Computed values

DFT-PBEsol predicts that an atomically thin sheet of Te2 V1 (remark: doubtful) has an electronic DOS in a window of about ±0.2 eV centered on the Fermi energy of 0.676 states/eV per atom and a largest on-site spin moment of 0.625 μB.

PET-MAD-S 1.6 (machine-learned potential) predicts that Br1 Na2 P1 Tl2 [P4mm, #99] has a mean atomic volume of 29.7 Å³ per atom.

PBE+D3(BJ) gives Re1 S1 Se1 [P6₃mc, #186] (at 2 GPa) a mean atomic volume of 17.3 Å³ per atom.

PBE+D3(BJ) predicts that Cd1 O2 Sn1 [P4mm, #99] (at 3 GPa) has a mean atomic volume of 15.7 Å³ per atom.

DFT (LDA) gives Na2 Te4 Zn3 [P-43m, #215] a lowest Γ-point phonon frequency excluding acoustic modes (imaginary reported as negative) of 54.56 1/cm.

DFT-PBE predicts that Ge5 Si9 [R3m, #160] (-1.5% uniaxial strain along [0001]) has a calculated band-gap energy of 0.47 eV.

MACE-MPA-0 (machine-learned potential) predicts that Mo2 Ta1 W1 [Cmm2, #35] (remark: without LO-TO splitting) has a highest Γ-point phonon frequency of 225 1/cm.

DFT-PBE predicts that Ge1 Si2 Sn1 [Pmm2, #25] (-1.6% biaxial strain in the (001) plane) has a calculated band-gap energy of 0.00 eV.

MACE-MPA-0 (machine-learned potential) predicts that Al2 B2 N3 P1 [Pm, #6] has a mean atomic volume of 10.0 Å³ per atom.

DFT-PBEsol predicts that Ge2 Pb1 Si1 [P3m1, #156] (-0.75% uniaxial strain along [11-20]) has an avg. transverse strain εT of 0.180 %.

GW (G0W0@PBE) predicts that cubic RbCdF3 [Pm-3m] (+0.75% shear strain between [001] and [110]) has a calculated minimum direct energy gap of 7.764 eV.

DFT-r2SCAN predicts that zinc-blende GaSb [F-43m] has a mean atomic volume of 28.8 Å³ per atom.

In the lab, MgO (periclase, Fm-3m) shows a bulk modulus of 162.8 GPa (298 K, adiabatic, Voigt-Reuss-Hill average). DFT-r2SCAN predicts that wurtzite MgO has a bulk modulus of 124 GPa.

MACE-MPA-0+D3(BJ) (machine-learned potential) predicts that Cs2 Cu1 I6 In1 [Fm-3m, #225] (at 1 GPa) has a mean atomic volume of 37.5 Å³ per atom.

PET-MAD-S 1.6 (machine-learned potential) predicts that B1 N6 Sc4 Y1 [P3m1, #156] (remark: without LO-TO splitting) has a highest Γ-point phonon frequency of 1181 1/cm.

DFT-PBEsol predicts that Cd1 Mg1 Se3 Zn1 [P3m1, #156] (remark: without LO-TO splitting) has a highest Γ-point phonon frequency of 299 1/cm.

As measured, TiSi2 (Fddd) at ambient pressure has a band gap of 0 eV (a metal, no gap). DFT-r2SCAN predicts that C54 TiSi2 [Fddd] (at 12 GPa) has a calculated band-gap energy of 0.00 eV.

DFT-r2SCAN gives BiO2 [P42/mnm] (+3.6% uniaxial strain along [001]) an avg. transverse strain εT of -1.401 %.

SevenNet-l3i5 (machine-learned potential) gives Al1 Ga1 N1 P1 [Pmc2₁, #26] (+1.5% biaxial strain in the (001) plane) an E_strain of 2.899 meV atom⁻¹ and an average in-plane normal stress (+ tensile, − compressive) of 1.976 GPa.

LAK gives an atomically thin sheet of H1 P1 S3 Sn1 an ionisation energy of 5.97 eV.

Measurements on Ag3In (Pm-3m) at ambient pressure find a volume of 17.79 Å³/atom (diffraction). DFT-PBEsol predicts that L12 Ag₃In (at 20 GPa) has a mean atomic volume of 15.5 Å³ per atom.

DFT-r2SCAN gives Si5C3Ge2 [R3m] (remark: doubtful: it includes the strain energy of another functional's geometry) a heat of formation of 0.82 eV per atom.

When Al1 Ni3 (L12, Pm-3m) is measured, the density is 7.4 g/cm³. DFT-PBEsol predicts that Al1 Ni3 [Fm-3m, #225] has an a-axis length of 5.596 Å, a volumetric mass density of 7.696 g/cm3, a mean distance to the closest neighbouring atom of 2.423 Å, a smallest first-neighbour distance of aluminum of 2.423 Å and a largest Al–ligand distance in the first coordination shell of 2.423 Å.

DFT-PBEsol predicts that Fe1 Ni1 Sm1 Sn2 [I-4m2, #119] (at 2 GPa) has a magnetic moment of 1.59 μB per atom.